DFT results

Q: What does HSE06 hybrid DFT give for BeNa2GeS4 (I-4) (on the lattice of BeAg2GeS4)?
A: The theoretical band gap Eg is 4.46 eV.

Q: What does r2SCAN meta-GGA give for Mo2Ni (I4/mcm) (+0.8% biaxial strain in the (001) plane)?
A: The ε⊥ (normal to the (001) plane) is -0.774 %.

Q: What does r2SCAN meta-GGA give for MnCu2Ga (Fm-3m) (started as I4/mmm)?
A: The density of states within about 0.2 eV of the Fermi energy is 0.308 states/eV per atom, the avg. Fermi velocity vF is 8.299 10⁵ m/s, the spin polarization near the Fermi level is -10.63 %, the Voigt–Reuss–Hill shear modulus is 37.38 GPa, the aggregate Young's modulus Y (VRH) is 102.1 GPa and the stiffness matrix element C11 is 135.9 GPa.

Task: estimate the BEEF-vdW result for CdHg₃Se₂Te₂ (Cmm2) (at the lattice parameters of MgHg₃Se₂Te₂).
Answer: theoretical band gap Eg 0.00 eV

Q: What does r2SCAN meta-GGA give for Cl₂OZn₂ (Fddd) (+1.5% uniaxial deformation along [001])?
A: The electron band mass is 0.32 m_0.

Q: What does r2SCAN meta-GGA give for C₅GeSi₁₀ (P3m1) (pressure: 8 GPa)?
A: The density is 3.562 g cm⁻³, the nearest-neighbor distance averaged over all atoms is 2.008 Å, the minimum first-shell coordination distance d_min of Ge is 1.861 Å, the d_max from Ge to its first coordination shell is 1.861 Å and the change in cell volume is -17.14 %.

Q: What does GGA-PBEsol give for MnCo3Pd (Imm2) (-3.6% biaxial strain in the (010) plane) (remark: doubtful)?
A: The density of states within about 0.2 eV of the Fermi energy is 1.293 states/eV per atom, the spin polarization near the Fermi level is -24.51 %, the highest spin moment of any atom is 1.430 μB, the strain energy per atom is 29.65 meV/atom and the average of the two in-plane principal stresses (tension taken as positive) is -12.62 GPa.

Task: estimate the r2SCAN meta-GGA result for Co₃Cr (Pmmm) (remark: doubtful).
Answer: volume per atom 10.9 Å³/atom

Task: estimate the HSE06+D3(BJ) result for C₂₄H₁₆S₂ (P2₁) (pressure: 1 GPa) (remark: doubtful: the cell isn't fully relaxed).
Answer: volume per atom 9.4 Å³/atom
In the lab, C24H16S2 (P21) at ambient pressure shows a volume of 10.48 Å³/atom (293 K, diffraction).

Task: estimate the r²SCAN+SOC result for LaZnGa (Imm2).
Answer: ΔHf -0.61 eV/atom

Q: What does HSE06 hybrid DFT give for CaZn2O3 (Immm) (at 10 GPa)?
A: The theoretical smallest valence-to-conduction band gap at the same k-point is 3.908 eV.

Q: What does GGA-PBEsol give for Cu₂GeSTe₃Zn (Cm)?
A: The ΔHf is -0.20 eV/atom.

Q: What does SevenNet-0 (machine-learned potential) give for BiCaO₆P (P312)?
A: The volume per atom is 12.8 Å³/atom.

Task: estimate the MACE-MPA-0 (machine-learned potential) result for Ca₂HgMgSb₄ (I4̄m2).
Answer: wavenumber of the lowest-lying optical phonon at the Brillouin zone centre (negative if imaginary) -48.82 cm^-1

Task: estimate the HSE03 result for Co₂CrGaO₆ (R3) ((0001) biaxial strain, ε = -1.6%).
Answer: theoretical band gap Eg 2.48 eV

Task: estimate the GGA-PBEsol result for CaF₆InV (P312) (-1% uniaxial deformation along [0001]).
Answer: volume per atom 17.2 Å³/atom